First-principles data

compound, space group, system, theory, remark, result, lab value
AsFS3Se2, P1, -, PET-MAD-S 1.6+D3(BJ) (machine-learned potential), without LO-TO splitting, highest phonon wavenumber at q = 0 (without LO–TO splitting) 563 cm-1, -
LaMg4Y, F-43m, "biaxial ε∥ = -4.5%, (110) plane", r2SCAN, -, volume 26 Å3/atom, -
ScGaAl2N4, Pmm2, +2% biaxial strain in the (001) plane, r2SCAN, -, elastic strain energy 5.902 meV atom⁻¹; average in-plane stress (tensile positive) 3.944 GPa, -
OsSnZr, P-62m, -, HISS, -, calculated VBM–CBM gap 0.0 eV, -
HfNbPtS6, P3m1, -, HSE06, -, calculated VBM–CBM gap 0.0 eV, -
AgAs2CuGa4S4, C222, -, PET-MAD-S 1.6 (machine-learned potential), -, bulk elastic modulus 67 GPa, -
CdO4Sc2, R3m, -, MACE-MPA-0 (machine-learned potential), -, "elastic stiffness c44 28.43 GPa; ν_VRH 0.372; aggregate compressional wave velocity VP 6.315 km/s; speed of sound (shear waves, polycrystal) 2.852 km/s; elastic Debye temperature θD 400.4 K", -
eta-AuSn4, Ccce, [100] axis strained uniaxially by +1.5%, PBEsol, -, volume 25 Å3/atom, unstrained AuSn4 (Aea2): volume 24.84 Å³/atom (diffraction)
Se, C2/m, -, HSE06+D3(BJ), -, lowest optical phonon frequency at Γ (imaginary shown as negative) -75.67 cm-1, -
Al2GeZr, I4/mmm, -, PBEsol, -, bulk elastic modulus 113 GPa, -
N4ZnZr3, I4/mmm, -, r2SCAN, -, DOS within ~0.2 eV of EF 0.230 states/eV per atom, -
Br5Fr4IK2, Cm, -, PBEsol, -, average electron effective mass 0.33 m₀, -
Hf2N2Se, P63/mmc, -, r2SCAN, -, volume 15 Å3/atom, -
AlPt3, Pm-3m, "biaxial ε∥ = -1.2%, (001) plane", PBEsol, without LO-TO splitting, highest phonon wavenumber at q = 0 (without LO–TO splitting) 232 cm-1, -
BrCaCl5MgTl2, P1, external pressure of 3 GPa, PBEsol, -, volume 25 Å3/atom, -
Pt2Ru, Immm, -, HSE06, -, calculated VBM–CBM gap 0.0 eV, -